high quartz (O2Si), biaxially strained by +2% in the (10-10) plane, cell otherwise fixed / MACE-MPA-0 (machine-learned potential) / strain energy: 10.94 meV atom⁻¹ / average of the two in-plane principal stresses (tension taken as positive): 6.057 GPa
Pd3NiSb12 (space group R-3) / DFT-PBE / largest on-site spin moment: 0.000 μB
hexagonal Ag3Cd (space group P6_3/mmc, #194), +2% strain along the [11-20] axis, no transverse cell relaxation / DFT-PBEsol / density of states within about 0.2 eV of the Fermi energy: 0.231 states/eV per atom / strain energy: 2.999 meV atom⁻¹ / longitudinal stress in uniaxial tension (+) or compression (−): 2.746 GPa
monoclinic B3N2P (space group Cm, #8) / DFT-PBEsol / lattice constant a: 10.18 Å / b lattice parameter: 2.761 Å / lattice constant c: 6.764 Å / crystallographic density D_x: 3.325 g cm⁻³ / mean nearest-neighbour (NN) spacing: 1.637 Å / conventional unit-cell parameter β: 106.1 degrees
tetragonal O8W3Zr (space group P-4m2, #115) / PET-OMat-S (machine-learned potential) (remark: doubtful: it relaxed to a cell whose proportions differ from the given one's by over 8%) / elastic constant C44: 22.76 GPa / Poisson's ratio (Voigt–Reuss–Hill average): 0.377 / longitudinal wave speed c_L in a polycrystal: 5.487 km/s / transverse wave speed c_T in a polycrystalline solid: 2.439 km/s / Debye temperature Θ_D from the average sound velocity: 340.1 K
trigonal ordered ZrSe0.5Te1.5 (space group P3m1, #156) / DFT (LDA) / density of states within about 0.4 eV of the Fermi energy: 0.474 states/eV per atom
orthorhombic ordered Sn0.5Si0.5O2 (space group C222_1, #20), (001) biaxial strain, ε = +2% / HSE06@PBE / calculated E_g: 4.9 eV
monoclinic ordered Si0.375Ge0.625 (space group Cm, #8) / DFT-r2SCAN / lattice constant a: 14.65 Å / b lattice parameter: 3.930 Å / lattice constant c: 6.797 Å / crystallographic density D_x: 4.285 g cm⁻³ / mean nearest-neighbour (NN) spacing: 2.398 Å / conventional unit-cell parameter β: 117.6 degrees
orthorhombic Ag2O3Si (space group Cmcm, #63) / DFT-r2SCAN / volume per atom: 14 Å3/atom [measured: Ag2O3Si (P212121): volume = 13.35 Å³/atom (diffraction)]
SnSi4C2Ge3 (space group Cm), +1% uniaxial strain along [001] / PET-OMat-S (machine-learned potential) / volume per atom: 17 Å3/atom
trigonal Na6OS5 (space group P31m, #157) / mBJ (remark: doubtful) / directional harmonic mean hole mass ⟨1/m_h*⟩⁻¹: 5.385 m_0
Sr2ZrTaO6 (space group P4/mmm) / DFT-r2SCAN / density of states within about 0.2 eV of the Fermi energy: 0.192 states/eV per atom
cubic BiSb (space group Fm-3m, #225) / DFT (LDA) / formation enthalpy: 0.0 eV per atom
Sn3GeSi2N8 (space group Pm), +1.5% biaxial strain in the (100) plane / GLLB-SC (remark: doubtful) / directional harmonic mean hole mass ⟨1/m_h*⟩⁻¹: 2.127 m_0
rhombohedral BiLaO3 (space group R3c, #161), uniaxial strain ε = +1% along [0001] / DFT-PBEsol / strain energy: 0.133 meV atom⁻¹ / longitudinal stress in uniaxial tension (+) or compression (−): 0.450 GPa
rhombohedral Co3Cr (space group R-3m, #166) / PET-OMat-S (machine-learned potential) / formation enthalpy: 0.1 eV per atom
monoclinic AlCl3 (space group C2/m, #12), uniaxial strain ε = +1% along [010] / PBE+D3(BJ) / volume per atom: 23 Å3/atom [measured: unstrained AlCl3 (C2/m): volume = 22.09 Å³/atom (diffraction)]
monoclinic HfO6SiZr (space group P2, #3), +4.5% strain along the [010] axis, no transverse cell relaxation / DFT-PBEsol / mean nearest-neighbour (NN) spacing: 1.785 Å / minimum first-shell distance around Si: 1.648 Å / maximum distance from Si to its first-shell neighbors: 1.649 Å
ReSnSe4 (space group P-6m2) / DFT (LDA) / density of states within about 0.2 eV of the Fermi energy: 0.563 states/eV per atom
ZrNiSi2 (space group P4/mmm) / DFT-PBE / formation enthalpy: -0.5 eV per atom
rhombohedral Hf2O8SnZr (space group R3m, #160) / DFT-PBE / lattice constant a: 3.588 Å / lattice constant c: 36.03 Å / crystallographic density D_x: 8.619 g cm⁻³ / mean nearest-neighbour (NN) spacing: 2.205 Å
orthorhombic HfMo2TiW2 (space group Imm2, #44) / AM05 / density of states within about 0.2 eV of the Fermi energy: 0.486 states/eV per atom
orthorhombic CaHf2O5 (space group Cmcm, #63), biaxially strained by +1.5% in the (001) plane, cell otherwise fixed / DFT (LDA) / strain energy: 7.346 meV atom⁻¹ / average of the two in-plane principal stresses (tension taken as positive): 5.824 GPa
rhombohedral CN3Ti4 (space group R-3m, #166), (0001) biaxial strain, ε = -1.5% / DFT-PBEsol / volume per atom: 9 Å3/atom